Simulation summary

| crystal | symmetry | system | functional | remark | result | experiment |
|---|---|---|---|---|---|---|
| Li₄Mg₃Bi | Im3̄m | - | GGA-PBEsol | - | bulk modulus 29 GPa | - |
| GeSSe | P2/m | atomically thin sheet, 1-layer slab | r²SCAN | - | electron affinity 5.8 eV | - |
| 2H-SiC | - | - | r²SCAN | - | calculated widest gap near the Fermi level 2.688 eV; calculated gap between filled and empty levels 2.688 eV | band gap 3.35 eV (2H, indirect) |
| In₃AsSb₂ | Imm2 | - | r²SCAN | - | formation energy -0.3 eV per atom | - |
| orthorhombic BaCl₂ | - | - | r²SCAN | - | calculated smallest direct gap 5.572 eV | - |
| Ge3SiO8 | Pmmm | - | GGA-PBE | - | lattice constant a 2.854 Å; lattice constant b 6.236 Å; lattice constant c 6.280 Å; density 5.556 g/cm³; mean distance to the nearest neighbour 1.864 Å; mean distance from Ge to its 6 nearest neighbours 1.902 Å | - |
| MgGeP₂ | I4̄2d | (110) face, 6.2 Å thick layer | SCAN | - | ionization potential 5.5 eV | - |
| SrAu₂Ge₂ | Fmmm | - | SCAN | - | density of states within about 0.4 eV of the Fermi level 0.331 states/eV per atom | - |
| TiCrP | P6̄2m | - | GGA-PBEsol | - | volume 12 Å³ per atom | volume 12.96 Å³/atom (diffraction) |
| AuCu₃ | P6̄m2 | Pt substituting for Au, Pt doping level: 25% | SCAN | doubtful | density of states within about 0.4 eV of the Fermi level 0.318 states/eV per atom | - |
| BaSrTi₂O₆ | I4mm | N substituting for O (site 2 of 2), N doping level: 16.7% | HSE | - | calculated gap between filled and empty levels 0.333 eV; net spin moment of the cell 1 μB; largest spin moment on one atom 0.566 μB | - |
| Li2CdSiGe2 | R3m | Pb substituting for Li (site 2 of 2), 1 in 8 | TPSS | - | density of states within about 0.4 eV of the Fermi level 0.273 states/eV per atom | - |
| B20 CoSi | P213 | (001) surface, 6.6 Å film | DFT-LDA | - | work function 4.8 eV | CoSi (P213): work function 4.87 eV (polycrystal) |
| WOS | Cmmm | (100) face, 13.8 Å thick layer | PW91 | - | density of states within about 0.2 eV of the Fermi level 0.623 states/eV per atom | - |
| Cd₂Zn₂Se₃Te | Cm | - | Stillinger-Weber (force field) | - | bulk modulus 60 GPa | - |
| Hf3SiO8 | Cmmm | - | GGA-PBE | - | calculated band gap 2.8 eV | - |
| AuAlC₂N₄ | C2/m | (010) face, 6.3 Å thick layer | PET-OMat-S (machine-learned potential) | - | surface energy 0.0 J/m² | - |
| TaTiSi₂ | Cmmm | - | GGA-PBE | - | lattice constant a 3.571 Å; lattice constant b 4.560 Å; lattice constant c 7.540 Å | - |
| Ta₂V | I4/mmm | (110) face, 6.7 Å thick layer | GGA-PBEsol | - | mean distance to the nearest neighbour 2.643 Å; distance between the film's outermost nuclei 4.368 Å; shortest distance between two atoms 2.627 Å | - |
| LaOI | P4/nmm | atomically thin sheet, number of layers: 2 | HSE06@PBE | - | calculated smallest direct gap 5.267 eV | bulk LaOI (P4/nmm): optical gap 4.82 eV (powder, diffuse reflectance edge) |
| Be₂YTaSi₂ | P3̄m1 | neutral missing Ta atom, 24-atom simulation cell | vdW-DF | - | density of states within about 0.4 eV of the Fermi level 0.314 states/eV per atom | - |
| chalcopyrite ZnSnSb₂ | - | (110) face, 8.9 Å thick layer | HSE03 | - | electron affinity 4.3 eV | - |
| lautite (CuAsS) | Pnma | (100) face, 22.9 Å thick layer | r²SCAN | - | electron affinity 4.3 eV | - |
| PbSe | Cmcm | atomically thin sheet, number of layers: 3 | r²SCAN | - | ionization potential 4.6 eV | - |